| compound | symmetry | case | method | remark | result | experiment |
|---|---|---|---|---|---|---|
| Al6N2P3As | P3m1, no. 156 | - | DFT-PBEsol | - | reflectivity at 589 nm 26.99 %; refractive index at a wavelength of 589 nm 3.157; extinction coefficient κ (λ = 589 nm) 0.127; refractive index at a wavelength of 193 nm 1.772; extinction coefficient κ (λ = 193 nm) 2.527 | - |
| ordered BaS0.25Se0.75 | Cmmm, no. 65 | - | TM | - | atomic volume 35 Å3/atom | - |
| RuFe2ZnC | P4/mmm, no. 123 | pressurized to 10 GPa | DFT-r2SCAN | - | electronic DOS in a window of about ±0.2 eV centered on the Fermi energy 0.579 states/eV per atom; spin polarization near EF -53.96 %; maximum local spin moment 2.288 Bohr magnetons | - |
| krypton | Fm-3m, no. 225 | pressurized to 4 GPa | r2SCAN+D3(BJ) | - | Voigt–Reuss–Hill shear modulus 10.13 GPa; Young's modulus (Voigt–Reuss–Hill average) 26.67 GPa; elastic constant C11 31.55 GPa; elastic constant C12 20.59 GPa; elastic constant C44 15.26 GPa | - |
| AgMnInTe3 | Cm, no. 8 | spin spiral, turn angle 120° | DFT-HSE06 | - | calculated E_gap 1.4 eV | - |
| Pd8Sn2Bi | C2/m | -1.6% uniaxial strain along [100] | DFT-HSE06 | - | calculated E_gap 0.0 eV | - |
| Hf2CN4 | P-3m1, no. 164 | +1% biaxial strain parallel to (0001) | DFT-r2SCAN | - | hole effective mass (harmonic mean over directions) 1.196 m0; strain-induced change in total energy 2.416 meV/atom; avg. in-plane stress (+ = tension) 3.100 GPa | - |
| AgSc4AlSe8 | P-42m, no. 111 | [100] axis strained uniaxially by +2.4% | DFT-PBEsol | - | me* 1.81 m0 | - |
| A15 Nb3Pt | - | -3% biaxial strain parallel to (110) | DFT-HSE06 | - | calculated E_gap 0.0 eV | unstrained Nb3Pt (A15, Pm-3n): band gap 0 eV (a metal, no gap) |
| PdCu5P | P4/mmm, no. 123 | - | DFT-r2SCAN | - | atomic volume 13 Å3/atom | - |
| CoAl4Ni2Cu | P4mm | - | DFT-r2SCAN | - | formation energy per atom -0.5 eV per atom | - |
| LiTiSe2 | R-3m | - | DFT-r2SCAN | - | magnetization M 0.2 Bohr magnetons per atom | - |
| CrCu3 | Pm-3m, no. 221 | - | DFT-PBEsol | not the ground state | electronic DOS in a window of about ±0.2 eV centered on the Fermi energy 0.620 states/eV per atom; ⟨vF⟩ 3.988 10⁵ m/s; spin polarization near EF 1.15 %; Voigt–Reuss–Hill shear modulus 53.16 GPa; Young's modulus (Voigt–Reuss–Hill average) 142.1 GPa; elastic constant C11 184.1 GPa | - |
| Co2NiGa | P4/mmm, no. 123 | uudd state | TM | - | electronic DOS in a window of about ±0.4 eV centered on the Fermi energy 1.081 states/eV per atom; maximum local spin moment 1.434 Bohr magnetons; energy relative to the state initialized with parallel spins 58.68 meV per Co atom | - |
| ZrTiMn2Co2 | C222_1, no. 20 | - | PBEsol+DMFT | - | calculated E_gap 0.0 eV | - |
| Sr2La2ZnW2O12 | R-3m, no. 166 | - | SOGGA | doubtful: it includes the strain energy of another functional's geometry | formation energy per atom -2.7 eV per atom | - |
| Pb3SeTe2 | Pmmn, no. 59 | - | DFT-PBEsol | doubtful | me* 0.13 m0 | - |
| UPb2 | Cmmm, no. 65 | - | WC | - | electronic DOS in a window of about ±0.2 eV centered on the Fermi energy 2.135 states/eV per atom; spin polarization near EF 67.88 %; maximum local spin moment 2.305 Bohr magnetons | - |
| monoclinic copper germanium sulfide | Cc, no. 9 | under biaxial strain of -3% in the (100) plane, other dimensions fixed | DFT-PBEsol | - | calculated minimum direct energy gap 0.384 eV | unstrained Cu2GeS3 (Cc): band gap 1.65 eV (powder, 295 K, quantum-efficiency edge) |
| Mo3Pt2Cu3 | R32 | - | DFT-r2SCAN | - | formation energy per atom 0.1 eV per atom | - |
| Ag2Au6GaSb | C2, no. 5 | - | PET-OMAD-S (machine-learned potential) | - | formation energy per atom 0.0 eV per atom | - |
| Ag6Si | P4/mmm, no. 123 | - | DFT-r2SCAN | - | electronic DOS in a window of about ±0.2 eV centered on the Fermi energy 0.303 states/eV per atom | - |
| Sr2ScAgO6 | Fm-3m, no. 225 | - | LAK | - | calculated minimum direct energy gap 0.875 eV | - |
| PbMn5S6 | P3m1 | - | DFT (LDA) | - | magnetization M 2.0 Bohr magnetons per atom | - |
| MgSnS2 | Pmmm, no. 47 | - | DFT-r2SCAN | - | electronic DOS in a window of about ±0.4 eV centered on the Fermi energy 0.052 states/eV per atom | - |
| TaNb2MoW12 | Fmmm, no. 69 | pressurized to 4 GPa | DFT-r2SCAN | - | first-shell Ta bond distance (max.) 2.753 Å; relative volume change -1.336 % | - |
| Ne | Fm-3m | - | DFT (LDA) | - | isotropic Poisson ratio (VRH) 0.322 | - |
| TaCoSi | P-42m, no. 111 | - | DFT-r2SCAN | - | electronic DOS in a window of about ±0.4 eV centered on the Fermi energy 0.339 states/eV per atom; energy difference ΔE with respect to the F-43m ordered configuration 365.7 meV/atom | - |
| vacancy-ordered double perovskite cesium chloroplatinate | - | - | DFT-PBEsol | - | cell length a 10.20 Å; calculated density 4.221 g/cc; average nearest-neighbor distance ⟨dNN⟩ 2.609 Å; shortest Pt–neighbor distance in the first coordination shell 2.323 Å; first-shell Pt bond distance (max.) 2.323 Å | a = 10.19 Å (powder), density 4.197 g/cm³ |
| Zr2TiS4Se2 | P3m1, no. 156 | [11-20] axis strained uniaxially by +2% | rev-vdW-DF2 | - | strain-induced change in total energy 2.874 meV/atom; tension-positive uniaxial stress 2.184 GPa | - |
| TaW2 | Fd-3m, no. 227 | - | MACE-MPA-0 (machine-learned potential) | - | bulk modulus 283 GPa | - |
| Ga6AlN3As4 | Imm2, no. 44 | - | DFT-PBEsol | - | formation energy per atom -0.2 eV per atom | - |